RhNiMo6 in Pm-3 / PET-OMAD-S (machine-learned potential) / V/N: 15 Å³/atom
TiMoN2 in P-6 / PET-OMat-S (machine-learned potential) / V/N: 11 Å³/atom
W2Ti2SeSTe6 in Pm, -0.75% biaxial strain in the (001) plane / optB88-vdW / V/N: 26 Å³/atom
AlScY2O6 in P4/mmm / DFT (PBEsol) / V/N: 11 Å³/atom
disilicon dinitride oxide (Si2N2O) in Cmc21, uniaxially strained by +0.5% along [001] / PET-OMAD-S+D3(BJ) (machine-learned potential) / V/N: 12 Å³/atom; vs measured: unstrained Si2N2O (Cmc21): volume 11.70 Å³/atom (diffraction)
AlGaN2 in R3m / MACE-MPA-0 (machine-learned potential) / V/N: 11 Å³/atom
CoZnTe2 in P-3m1, +0.75% uniaxial strain along [11-20] / RPBE / V/N: 21 Å³/atom
NbTaK2O6 in R-3m / SevenNet-0 (machine-learned potential) / V/N: 13 Å³/atom
manganese selenide (MnSe) in F-43m, AFM, alternating (001) planes / DFT (LDA) (remark: doubtful) / V/N: 21 Å³/atom; vs measured: MnSe (F-43m): volume 24.64 Å³/atom (diffraction)
AlGa3P3Sb in P3m1 / DFT (PBEsol) / V/N: 22 Å³/atom
aluminum antimonide (AlSb) in Cm, relaxed from the Cm phase / DFT (LDA) / V/N: 23 Å³/atom; vs measured: AlSb (F-43m): volume 28.86 Å³/atom (diffraction)
Ba2TiRuO6 in P4/mmm / DFT (PBE) / V/N: 13 Å³/atom
Co5Mn12Eu2 in R-3m / PBE+U / V/N: 14 Å³/atom
MoRu in P-6m2 / DFT (r2SCAN) / V/N: 15 Å³/atom
AlGaO3 in R-3, under biaxial strain of -0.75% in the (0001) plane / MACE-MPA-0 (machine-learned potential) / V/N: 9 Å³/atom
Nb2TaC3 in Cm / DFT (PBE) / V/N: 12 Å³/atom
AuMg5 in R32 / MACE-MPA-0 (machine-learned potential) / V/N: 20 Å³/atom
Al3ScO6 in Cm / DFT (PBEsol) / V/N: 10 Å³/atom
VTiO4 in Cmmm, under biaxial strain of +0.75% in the (100) plane / PET-OMat-S (machine-learned potential) / V/N: 11 Å³/atom
cubic rubidium magnesium fluoride / DFT (PBEsol) / V/N: 13 Å³/atom
CsPbCl3 in R3m / DFT (PBEsol) / V/N: 35 Å³/atom; vs measured: CsPbCl3 (Pm-3m): volume 35.22 Å³/atom (diffraction)
NiN2O6 in Pa-3 / SevenNet-l3i5 (machine-learned potential) / V/N: 12 Å³/atom; vs measured: volume 10.85 Å³/atom (diffraction)
Nb2LiNaO6 in R3 / DFT (PBE) / V/N: 12 Å³/atom
BAlN2 in P3m1 / DFT (PBEsol) / V/N: 8 Å³/atom